According to r²SCAN, GaGe3N5 (space group Pm) (no spin) has a theoretical E_gap of 1.01 eV.

At the r²SCAN level, InWO3 (space group C2/c) shows a theoretical E_gap of 1.39 eV.

At the HSE06 level, Mg2V3S5 (space group P-6m2) shows a theoretical E_gap of 2.70 eV.

According to HSE06, K2Ba3Nb2Re2O13 (space group Cmcm) has a theoretical E_gap of 1.07 eV.

At the HSE06 level, Sr9La6Al6Re2Tc2O35 (space group C2/m) shows a theoretical E_gap of 2.39 eV.

According to r2SCAN+rVV10, litharge (lead(II) oxide) has a theoretical E_gap of 1.49 eV. When it is measured, the band gap is 1.92 eV (α-PbO litharge, tetragonal).

According to HSE06, Bi2Pa2NpHfO12 (space group Pm) has a theoretical E_gap of 3.29 eV.

According to r²SCAN, NaRh2NbO6 (space group P1) has a theoretical E_gap of 0.00 eV.

According to PBEsol, MnCo3 (space group P63/mmc) has a theoretical E_gap of 0.00 eV.

According to r²SCAN, ZnGaGeN3 (space group Cc) has a theoretical E_gap of 2.27 eV. In experiments on ZnGaGeN3 (alloy, P63mc), the band gap is 3.03 eV (diffuse reflectance).

At the r2SCAN+rVV10 level, LaAlSiS5 (space group P31) shows a theoretical E_gap of 2.92 eV.

At the r2SCAN+rVV10 level, Sc3Se5 (space group P-1) shows a theoretical E_gap of 0.51 eV.

According to r2SCAN0, Ca3La3(BO3)5 (space group P63mc) has a theoretical E_gap of 7.71 eV.

At the HSEsol level, CsRbTe (space group P-62m) shows a theoretical E_gap of 2.34 eV.

At the r²SCAN level, Pd4P (space group Pm) shows a theoretical E_gap of 0.00 eV.

According to DD-r2SCANH with spin-orbit coupling, BaCu2S2 (space group I4/mmm) has a theoretical E_gap of 1.43 eV. Experiment gives BaCu2S2 (α, Pnma) a band gap of 2.3 eV.